DFT results

1. (100)-oriented HfO₂ surface (P4₂/nmc, #137), 7.2 Å thick film: DFT (PBE) ionization potential 5.8 eV
2. wurtzite GaP (P63mc), (10-10) surface, 10.1 Å film: HSE06@PBE ionization potential 5.7 eV [expt.: GaP (F-43m): ionisation energy = 6 eV (approximate)]
3. (112̄0)-oriented SiSn surface (P6₃mc, #186), slab thickness 6.3 Å, H-passivated: DFT (PBEsol) ionization potential 5.0 eV
4. (110)-oriented zinc-blende AlSb surface, 17.4 Å thick film: HSE06@PBE ionization potential 5.1 eV [expt.: ionisation energy = 5.22 eV (single crystal, (110) face, 2e+17 carriers per cm³, 300 K, p-type, photoemission threshold)]
5. anatase TiO2 (I41/amd), (110) surface, 5.3 Å film: DFT (LDA) ionization potential 7.5 eV [expt.: TiO2 (anatase, I41/amd): ionisation energy = 7.3 eV (valence band maximum relative to vacuum)]
6. tetragonal BiOI, 2D slab, N = 2 layers: HSEsol ionization potential 7.0 eV
7. (112̄0)-oriented Mg₃ZnO₄ surface (R3̄m, #166), 6.0 Å thick film: DFT (r2SCAN) ionization potential 5.0 eV
8. (001)-oriented MgO surface (Fm3̄m, #225), 8.4 Å thick film: rSCAN ionization potential 5.5 eV [expt.: MgO (Fm-3m): ionisation energy = 6.7 eV (MIES)]
9. (100)-oriented RbAuI₃ surface (C2/m, #12), 5.9 Å thick film: HSE06@PBE ionization potential 5.6 eV
10. (100)-oriented CsPbBr₃ surface (I4/mcm, #140), 4.2 Å thick film: DFT (LDA) ionization potential 6.2 eV [expt.: CsPbBr3 (Pnma): ionisation energy = 5.8 eV (film)]
11. ilmenite CdSnO3 (R-3), (11-20) surface, 5.5 Å film: PBE0@PBE ionization potential 8.3 eV
12. (010)-oriented GeSiO₄ surface (Cc, #9), 4.4 Å thick film: HSE06@PBE ionization potential 9.7 eV
13. Li3GaAl2O6 (C2/m), (100) surface, 8.7 Å film: DFT (LDA) ionization potential 5.4 eV
14. Ga2AlAs3 (Imm2), (100) surface, 10.0 Å film: HSE06@PBE ionization potential 5.4 eV
15. (112̄0)-oriented YScAl₂N₄ surface (R3̄m, #166), 6.2 Å thick film: DFT (PBE) ionization potential 3.6 eV
16. In2PSb (P3m1), (11-20) surface, 6.6 Å film: DFT (PBEsol) ionization potential 5.0 eV